Simulation summary

Task: estimate the DFT (r2SCAN) result for HgCd₂ (No. 139).
Answer: volumetric mass density 10.32 g/cm3, E_compound − E_competing phases -2 meV/atom, crystal binding energy relative to isolated atoms 0.87 eV atom⁻¹ and D(E_F) 0.28 per eV per atom

Task: estimate the DFT (r2SCAN) result for the (2 1 0) face of FeCo₄ (No. 87).
Answer: E_vac − E_F 4.60 eV

Q: What does r2SCAN+D4 give for ZrVCl6 (P-31m)?
A: The largest site-resolved magnetic moment is 2.31 Bohr magnetons, the magnetic polarization J is 0.00 T and the energy of the lowest non-ferromagnetic order relative to the ferromagnetic state is -35 meV per magnetic atom.

Measurements on BeO (P63mc) find a density of 3.01 g/cm³ (wurtzite, X-ray density) and a cohesive energy of 1183.1 kJ/mol, or 6.131 eV per atom (298.15 K, enthalpy of atomisation at 298 K).
Q: What does DFT (r2SCAN) give for wurtzite BeO (P63mc)?
A: The volumetric mass density is 3.03 g/cm3, the E_compound − E_competing phases is -2964 meV/atom and the crystal binding energy relative to isolated atoms is 6.30 eV atom⁻¹.

Q: What does r2SCAN+rVV10 give for AgHg₂AlTe₄ (No. 82)?
A: The total magnetic moment per atom is 0.00 μB per atom.

Task: estimate the DFT (r2SCAN) result for ScFe₂Si₂ (No. 139).
Answer: volumetric mass density 4.92 g/cm3, E_compound − E_competing phases 30 meV/atom, crystal binding energy relative to isolated atoms 5.08 eV atom⁻¹ and D(E_F) 0.35 per eV per atom

Task: estimate the DFT (r2SCAN) result for ZrCoGe2 (P4/nmm).
Answer: cell volume per atom 16.1 Å^3/atom

Task: estimate the DFT (r2SCAN) result for Zr₃Co₂ (No. 12).
Answer: cell volume per atom 17.9 Å^3/atom

Q: What does DFT (r2SCAN) give for X2-Sc2SiO5 (C2/c)?
A: The shear modulus G is 70 GPa and the tensile modulus is 178 GPa.

Task: estimate the r2SCAN+rVV10 result for the (10-17) surface of CaAl2As2 (R-3m).
Answer: surface energy σ 0.92 J/m²

Task: estimate the r2SCAN+rVV10 result for the (0001) face of Sb₂Te₂S (No. 166).
Answer: surface energy σ 0.16 J/m²

Task: estimate the r2SCAN+rVV10 result for ScAsS4 (P-1).
Answer: volumetric mass density 3.02 g/cm3, E_compound − E_competing phases 99 meV/atom and crystal binding energy relative to isolated atoms 4.16 eV atom⁻¹

Task: estimate the DFT (r2SCAN) result for Ba2P7Br (P21/m).
Answer: heat of formation -0.94 eV atom⁻¹

Task: estimate the DFT (r2SCAN) result for the (3 1 0) face of MnV₂O₄ (No. 227) (remark: may be polar).
Answer: surface energy σ 1.51 J/m²

Task: estimate the r2SCAN+rVV10 result for ordered NdMg₀.₅Zn₀.₅AsO (No. 115).
Answer: shear modulus G 45 GPa and tensile modulus 113 GPa

Task: estimate the hybrid DFT (HSE06) result for Cs2Na4Zn2O5 (P42/mnm).
Answer: theoretical lowest direct bandgap 3.08 eV

Task: estimate the hybrid DFT (HSE06) result for half-Heusler ZrPdSn.
Answer: theoretical lowest direct bandgap 1.45 eV

Task: estimate the DFT (r2SCAN) result for Na₂La₂Ti₃O₁₀ (No. 139).
Answer: total magnetic moment per atom 0.00 μB per atom

Q: What does hybrid DFT (HSE06) give for Ca₂AlCrO₅ (No. 46)?
A: The theoretical lowest direct bandgap is 4.51 eV.

Q: What does r2SCAN+DMFT at 600 K with a fixed double counting, paramagnetic give for La₁₂Co₆Te (No. 204)?
A: The charge gap of the paramagnetic DMFT solution is 0.0 eV, the ratio of the DMFT effective mass to the band mass is 1.13, the DMFT Sommerfeld coefficient C_el/T per formula unit is 68.6 mJ/(mol K²), the max. local √⟨m_z²⟩ (DMFT) is 1.40 Bohr magnetons and the largest long-lived local moment along one axis in paramagnetic DMFT is 0.15 Bohr magnetons.

Task: estimate the r2SCAN+U result for pyrochlore Y₂V₂O₇.
Answer: total magnetic moment per atom 0.18 μB per atom

Measurements on CaZn2P2 (P-3m1) find a volume of 19.31 Å³/atom (diffraction).
Task: estimate the DFT (r2SCAN) result for CaZn₂P₂ (No. 164).
Answer: cell volume per atom 19.0 Å^3/atom

Q: What does DFT (r2SCAN) give for Mn₂FeB₂ (No. 65)?
A: The cell volume per atom is 9.1 Å^3/atom.

Task: estimate the DFT (r2SCAN) result for Sr₂ZnInSn₂ (No. 194).
Answer: heat of formation -0.50 eV atom⁻¹